{"compound": "TiCrN", "space_group": "P4/nmm, No. 129", "method": "HSE03", "remark": "without LO-TO splitting", "highest Γ-point phonon frequency [cm-1]": 638}
{"compound": "PtIr4Al5", "space_group": "P4/m, No. 83", "method": "PET-OMat-S (machine-learned potential)", "elastic modulus C11 [GPa]": 262.6, "elastic modulus C12 [GPa]": 195.1, "elastic modulus C13 [GPa]": 181.7, "elastic modulus C33 [GPa]": 299.4, "elastic modulus C44 [GPa]": 111.5}
{"compound": "CoInGe", "space_group": "P4/nmm, No. 129", "method": "MACE-MPA-0 (machine-learned potential)", "formation energy per atom [eV/atom]": -0.04}
{"compound": "C8H6Se2", "space_group": "P2_1/c, No. 14", "system": "pressurized to 3 GPa", "method": "B1WC", "calculated Eg [eV]": 3.12}
{"compound": "Na2YSbTe4", "space_group": "P2/m, No. 10", "method": "DFT (LDA)", "remark": "doubtful", "conduction-band effective mass [m₀]": 0.17}
{"compound": "C14H8Se2", "space_group": "P2_1/c, No. 14", "method": "evGW@r²SCAN", "calculated smallest direct gap [eV]": 4.595}
{"compound": "PtTa2Te6", "space_group": "C2/m", "method": "DFT (LDA)", "electronic DOS in a window of about ±0.2 eV centered on the Fermi energy [states/eV per atom]": 0.535}
{"compound": "Sc3CuO", "space_group": "Cmcm, No. 63", "method": "MACE-MPA-0 (machine-learned potential)", "bulk elastic modulus [GPa]": 98}
{"compound": "Pd12AuSn3", "space_group": "P4/mmm, No. 123", "system": "+1% axial strain in the [001] direction", "method": "PET-OMat-S (machine-learned potential)", "elastic strain energy [meV atom⁻¹]": 0.413, "uniaxial stress (+ tensile, − compressive) [GPa]": 0.816}
{"compound": "Li4UO5", "space_group": "I4/m, No. 87", "method": "DFT (r2SCAN)", "atomic volume [Å3/atom]": 9.9}
{"compound": "Mn3Sn", "space_group": "Pm-3n, No. 223", "method": "DFT (r2SCAN)", "remark": "not the ground state", "electronic DOS in a window of about ±0.2 eV centered on the Fermi energy [states/eV per atom]": 0.591, "spin polarisation in the vicinity of the Fermi level [%]": -67.09, "G_Hill [GPa]": 53.78, "Hill Young's modulus EH [GPa]": 134.4, "elastic modulus C11 [GPa]": 190.4, "elastic modulus C12 [GPa]": 39.27}
{"compound": "SrTiV2O8", "space_group": "P-3m1, No. 164", "system": "initial structure: P-3", "method": "RS-DDH", "calculated Eg [eV]": 4.26}
{"compound": "CuZrF6", "space_group": "P-3, No. 147", "method": "r²SCAN+D3(BJ)", "cell parameter a [Å]": 5.341, "c lattice constant [Å]": 13.22, "density [g cm⁻³]": 4.100, "⟨dNN⟩ [Å]": 1.974, "shortest Cu nearest-neighbor distance [Å]": 1.997}
{"compound": "Lu4FeMg3", "space_group": "P4/mmm", "method": "hybrid DFT (HSE06)", "electronic DOS in a window of about ±0.2 eV centered on the Fermi energy [states/eV per atom]": 0.350}
{"compound": "C30H20", "space_group": "P-1, No. 2", "system": "pressurized to 1 GPa", "method": "HSE06+D3", "calculated Eg [eV]": 2.10}
{"compound": "Sn3S4Te2", "space_group": "P3m1, No. 156", "system": "in the Zr3S4Te2 lattice", "method": "r²SCAN+D3(BJ)", "electronic DOS in a window of about ±0.2 eV centered on the Fermi energy [states/eV per atom]": 0.235}
{"compound": "Cr3B4", "space_group": "Immm, No. 71", "method": "DFT (r2SCAN)", "atomic volume [Å3/atom]": 7.8, "expt.": "volume = 8.20 Å³/atom (diffraction)"}
{"compound": "GaBiSe2Te", "space_group": "P3m1", "system": "+1.6% biaxial strain in the (0001) plane", "method": "LDA (VWN)", "electronic DOS in a window of about ±0.2 eV centered on the Fermi energy [states/eV per atom]": 0.091}
{"compound": "NdCN2F", "space_group": "Cmcm", "method": "hybrid DFT (HSE06)", "largest atomic spin magnetic moment [μ_B]": 2.820}
{"compound": "Sr2Zn4Ga3Sn", "space_group": "P-4m2, No. 115", "system": "biaxial ε∥ = +2.4%, (110) plane", "method": "DFT (r2SCAN)", "cell parameter a [Å]": 4.410, "c lattice constant [Å]": 11.21, "density [g cm⁻³]": 5.830, "⟨dNN⟩ [Å]": 2.758, "distance from strontium to the closest atom in its first coordination shell [Å]": 3.308, "distance from Sr to its farthest first-shell neighbor [Å]": 3.659}
{"compound": "Ti2Sn3S4Se6", "space_group": "P3m1", "method": "r²SCAN+D3(BJ)", "formation energy per atom [eV/atom]": -0.82}
{"compound": "C16H48Ge4Ga2P2", "space_group": "P-1, No. 2", "method": "evGW0@r²SCAN", "calculated Eg [eV]": 6.45}
{"compound": "Ca2HfSe4", "space_group": "P2_1/m, No. 11", "method": "hybrid DFT (HSE06)", "calculated Eg [eV]": 2.74}
{"compound": "Ga5Al2As5Sb2", "space_group": "R3m, No. 160", "system": "+3% axial strain in the [0001] direction", "method": "DFT (PBEsol)", "atomic volume [Å3/atom]": 24.9}